Calculated properties

1. calcite-type FeBO3 (space group #167): r2SCAN+U volume 9.0 Å³ per atom; vs expt.: volume 8.95 Å³/atom (diffraction)
2. Na2ZnSnGe4 (space group I-42d): r2SCAN volume 22.3 Å³ per atom
3. Hg2 Lu1 (space group #191): r2SCAN volume 22.8 Å³ per atom
4. AgBSe2 (space group I-42d): r2SCAN volume 19.1 Å³ per atom
5. Cu21OTe16 (space group Pm): r2SCAN volume 20.8 Å³ per atom
6. ZnGaF5 (space group P-1): r2SCAN volume 11.3 Å³ per atom
7. MgBe4Se5 (space group P21): r2SCAN+rVV10 volume 18.6 Å³ per atom
8. K2P2TeO8 (space group P4bm): r2SCAN volume 15.9 Å³ per atom
9. Sr2Hg3CdO6 (space group P63/mcm): SCAN volume 18.7 Å³ per atom
10. Zn2Pt2HfO8 (space group Pnnm): r2SCAN volume 11.4 Å³ per atom
11. MgZrSe2 (space group P63/mmc): HSE06 volume 20.0 Å³ per atom
12. Ag1 Ir3 Rh2 Sb4 Se6 Te2 (space group #147): r2SCAN+rVV10 volume 20.8 Å³ per atom
13. N2 Rb1 Ta1 (space group #33): r2SCAN volume 19.8 Å³ per atom
14. KBaBi (space group P63/mmc): r2SCAN volume 41.0 Å³ per atom
15. AgIn2SbTe2 (space group I-4m2): r2SCAN+rVV10 volume 33.9 Å³ per atom
16. Ca2P (space group R-3m): r2SCAN volume 34.0 Å³ per atom
17. Ga4 Rb4 Sb12 Sn1 Zn6 (space group #217): r2SCAN volume 28.6 Å³ per atom
18. Nb1 O6 Pb2 Sc1 (space group #146): HSE06 volume 13.7 Å³ per atom
19. Be7 Si2 Ti3 (space group #160): r2SCAN volume 10.8 Å³ per atom
20. NaF3 (space group P-3): r2SCAN volume 12.4 Å³ per atom
21. Cd1 I6 Sn1 (space group #146): r2SCAN+rVV10 volume 38.7 Å³ per atom
22. Ag2V2Te3 (space group P63/mmc): r2SCAN volume 23.6 Å³ per atom
23. Al2 La4 O9 (space group #14): HSE06 volume 15.7 Å³ per atom
24. Fe1 Se2 Zn1 (space group #160): HSEsol volume 22.7 Å³ per atom